Calculated properties

Q: What does hybrid DFT (HSE06) give for trigonal Ca<sub>2</sub>RaSb<sub>2</sub> in P-3m1?
A: The mean atomic volume is 40.5 Å3/atom.

Task: estimate the HSE12s result for rhombohedral TaTi<sub>3</sub>V<sub>6</sub>W<sub>2</sub> in R3m.
Answer: mean atomic volume 15.1 Å3/atom

Q: What does DFT (r2SCAN) give for trigonal Mo<sub>4</sub>Nb<sub>3</sub>W<sub>2</sub> in P-3m1?
A: The mean atomic volume is 16.4 Å3/atom.

Task: estimate the DFT (PBEsol) result for monoclinic Au<sub>2</sub>PdSn<sub>2</sub> in C2/c.
Answer: mean atomic volume 19.4 Å3/atom

Task: estimate the DFT (r2SCAN) result for orthorhombic Pt<sub>6</sub>TaV in Pmm2.
Answer: mean atomic volume 15.2 Å3/atom

Q: What does DFT (r2SCAN) give for Ru2PtNi in R3m?
A: The mean atomic volume is 13.4 Å3/atom.

Task: estimate the MS-B86bl result for Nb4B7C in P-6m2.
Answer: mean atomic volume 9.7 Å3/atom

Q: What does PET-MAD-S 1.6 (machine-learned potential) give for orthorhombic Ca<sub>2</sub>CuMg<sub>2</sub>Se<sub>5</sub> in Imm2?
A: The mean atomic volume is 22.2 Å3/atom.

Q: What does rVV10 give for monoclinic HfS<sub>4</sub>W in C2/m?
A: The mean atomic volume is 20.3 Å3/atom.

Task: estimate the PET-OMat-S (machine-learned potential) result for tetragonal Au<sub>2</sub>Ti in I4/mmm.
Answer: mean atomic volume 17.1 Å3/atom
As measured, it has a volume of 16.74 Å³/atom (diffraction).

Q: What does r2SCAN+rVV10 give for monoclinic N<sub>2</sub>OZr<sub>8</sub> in C2/m?
A: The mean atomic volume is 17.4 Å3/atom.

Q: What does PET-OMat-S (machine-learned potential) give for Mg8LaSb6 in R-3?
A: The mean atomic volume is 27.9 Å3/atom.

Task: estimate the DFT (r2SCAN) result for Cd6SSe4Te in C2.
Answer: mean atomic volume 29.2 Å3/atom

Task: estimate the hybrid DFT (HSE06) result for monoclinic Cd<sub>2</sub>CsPbRbSe<sub>4</sub> in Cm.
Answer: mean atomic volume 32.9 Å3/atom

Q: What does DFT (PBEsol) give for tetragonal BCrMgY<sub>2</sub> in P4/mmm?
A: The mean atomic volume is 21.1 Å3/atom.

Task: estimate the DFT-LDA result for orthorhombic zinc sulfide in C222.
Answer: mean atomic volume 17.1 Å3/atom
When ZnS (10-layer polytype, P63mc) is measured, the volume is 19.76 Å³/atom (diffraction).

Task: estimate the DFT (r2SCAN) result for HgGeSb2 in I-42d.
Answer: mean atomic volume 31.5 Å3/atom

Q: What does DFT-LDA give for tetragonal AgBiSn in I4mm?
A: The mean atomic volume is 24.0 Å3/atom.

Task: estimate the hybrid DFT (HSE06) result for orthorhombic AgAu<sub>6</sub>Bi<sub>5</sub>In<sub>4</sub> in Fmmm.
Answer: mean atomic volume 23.4 Å3/atom

Task: estimate the DFT (r2SCAN) result for tetragonal aluminum selenide in I4<sub>1</sub>md.
Answer: mean atomic volume 27.8 Å3/atom
When Al2Se3 (Cc) is measured, the volume is 24.63 Å³/atom (diffraction).

Q: What does r2SCAN+D3(BJ) give for AgAlS2 in R-3m?
A: The mean atomic volume is 19.3 Å3/atom.
Experimentally, AgAlS2 (P3m1) has a volume of 18.14 Å³/atom (diffraction).

Task: estimate the mBEEF result for orthorhombic Ca<sub>4</sub>MgSTe<sub>4</sub> in Immm.
Answer: mean atomic volume 30.2 Å3/atom

Task: estimate the DFT (r2SCAN) result for monoclinic BiIn<sub>2</sub>LaSe<sub>4</sub> in P2/m.
Answer: mean atomic volume 30.6 Å3/atom

Task: estimate the EAM (force field) result for Au3Ag7 in C2/m.
Answer: mean atomic volume 16.8 Å3/atom

Task: estimate the PET-MAD-S 1.6 (machine-learned potential) result for monoclinic AsCd<sub>2</sub>NZn in P2<sub>1</sub>/m.
Answer: mean atomic volume 17.7 Å3/atom

Task: estimate the r2SCAN+D3(BJ) result for trigonal HfNbS<sub>6</sub>Sn in P312.
Answer: mean atomic volume 22.0 Å3/atom

Q: What does DFT (PBEsol) give for Ti2Nb2CN3 in P4/mmm?
A: The mean atomic volume is 10.1 Å3/atom.

Q: What does MACE-MPA-0 (machine-learned potential) give for orthorhombic CuNi<sub>2</sub>Sn in Pmmm?
A: The mean atomic volume is 13.3 Å3/atom.
In experiments on CuNi2Sn (Fm-3m), the volume is 13.05 Å³/atom (diffraction).

Q: What does DFT (PBEsol) give for InAlAsSb in Pmn21?
A: The mean atomic volume is 28.5 Å3/atom.

Task: estimate the DFT (r2SCAN) result for trigonal As<sub>2</sub>CoO<sub>6</sub> in P-31m (remark: not the ground state).
Answer: mean atomic volume 9.9 Å3/atom

Task: estimate the DFT (r2SCAN) result for triclinic Al<sub>4</sub>As<sub>4</sub>KO<sub>2</sub>Rb<sub>3</sub> in P1.
Answer: mean atomic volume 23.8 Å3/atom

Task: estimate the rVV10 result for monoclinic Br<sub>6</sub>Mn<sub>2</sub>Pb in C2/m.
Answer: mean atomic volume 30.1 Å3/atom